| Formula | Symmetry | lab value | Method | Energy of formation [eV/atom] |
|---|---|---|---|---|
| matlockite-type PbBrF | - | - | optB88-vdW | -1.79 |
| antifluorite Mg2Ge | Fm-3m | formation enthalpy -115 kJ/mol (298 K, derived from thermodynamic data) | B3LYP | -0.41 |
| demicheleite-(I) (BiSI) | - | formation enthalpy -120 kJ/mol (at 298 K, by electromotive force measurements) | vdW-DF-cx | -0.45 |
| monoclinic ErCl3 | C2/m | formation enthalpy -229.1 kcal/mol (298 K) | SCAN | -2.61 |